First-principles data

| formula | symmetry | system | theory | result | experiment |
|---|---|---|---|---|---|
| GaGe2Sb | I-42d | - | N12 | cell volume per atom 26.0 Å^3/atom | - |
| YAuSe2 (yttrium gold selenide) | R-3m | - | DFT (r2SCAN) | cell volume per atom 30.3 Å^3/atom | - |
| MgNb2O5 (magnesium niobium oxide) | Cmcm | - | N12 | cell volume per atom 12.2 Å^3/atom | - |
| Ti5Pt3 | Cmmm | - | HSE03 | density of states within about 0.2 eV of the Fermi energy 0.786 states/eV per atom | - |
| gamma-magnesium orthogermanate | - | - | GW (G0W0 from HSE06) | computed direct gap Eg,dir 6.686 eV | Mg2GeO4 (spinel, Fd-3m): optical gap = 5.1 eV (film, spectroscopic ellipsometry) |
| ordered Sb1.5P1.5AsAl | Imm2 | - | DFT (PBEsol) | density of states within about 0.2 eV of the Fermi energy 0.304 states/eV per atom | - |
| Co-Pd-Pt compound Co2PdPt5 | I4/mmm | ε = +2.4% along [001], all other strain components zero | DFT (r2SCAN) | density of states within about 0.2 eV of the Fermi energy 0.785 states/eV per atom; spin polarisation in the vicinity of the Fermi level -20.14 %; maximum local spin moment 2.300 Bohr magnetons; uniaxial tensile stress (negative in compression) 7.152 GPa | - |
| MnFe2Si | Fm-3m | +1.5% uniaxial strain along [001] | AM05 | cell volume per atom 10.5 Å^3/atom | unstrained MnFe2Si (Fm-3m): volume = 10.92 Å³/atom (diffraction) |
| fluorite-type cobalt disilicide | - | -1% isotropic strain within the (001) plane | DFT (PBEsol) | computed band-gap energy 0.00 eV | - |
| Rh-Pt-Zn compound RhPt3Zn4 | P4/mmm | applied [100]–[001] shear of +1.5% | DFT (PBEsol) | density of states within about 0.2 eV of the Fermi energy 0.214 states/eV per atom; strain energy Es 1.071 meV per atom; σ_shear 1.657 GPa | - |
| ordered Sr0.75Ca0.25Br2 | I4/mmm | - | HSE12s | computed band-gap energy 5.29 eV | - |
| Cs2PtF4Cl2 | I4/mmm | - | DFT (r2SCAN) | lattice parameter a 7.055 Å; density 4.880 g/cm^3; mean nearest-neighbour distance 2.334 Å | - |
| MgCd2ZnSO3 | Pm | +0.8% axial strain in the [010] direction | r²SCAN+rVV10 | cell volume per atom 15.6 Å^3/atom | - |
| ordered CuIn0.5Ga0.5Te2 | I-42m | - | DFT (r2SCAN) | cell volume per atom 28.8 Å^3/atom | - |
| Ga5AlN2P4 | P3m1 | on the lattice of Ga5AlN2As4 | LAK | computed band-gap energy 0.00 eV | - |
| Al4SeS3Cl4 | P3m1 | - | rVV10 | cell volume per atom 24.2 Å^3/atom | - |
| ZnInAlTe4 (zinc indium aluminum telluride) | I-4 | - | hybrid DFT (HSE06) | cell volume per atom 32.9 Å^3/atom | - |
| Ir-Ni-Ag compound Ir2NiAg2 | R-3m | - | optB88-vdW | magnetization M 0.04 Bohr magnetons per atom | - |
| MgMoN2 | P63/mmc | -1% uniaxial strain along [0001] | DFT (PBEsol) | strain energy Es 1.694 meV per atom; uniaxial tensile stress (negative in compression) -5.181 GPa | - |
| In2AlAs2Sb | I-4m2 | at 3 GPa | r²SCAN+D3(BJ) | cell volume per atom 26.8 Å^3/atom | - |
| Pt-Li-Cu compound PtLi2Cu4 | I4/mmm | - | vdW-DF-cx | cell volume per atom 13.6 Å^3/atom | - |
| KO2Cl | Cmcm | - | r²SCANh | computed direct gap Eg,dir 4.372 eV | - |
| ordered Mg0.6Zn0.4O | I4/mmm | - | DFT (PBEsol) | cell volume per atom 9.5 Å^3/atom | - |
| Nb2W2CN | I-4m2 | - | DFT (r2SCAN) | phonon contribution to the basal-plane electrical resistivity at 300 K 20.66 μΩ-cm; 300 K lattice-scattering resistivity along c 28.88 μΩ-cm; electron-phonon coupling constant λ 0.448; conduction-electron mean free path at 300 K 5.726 nm | - |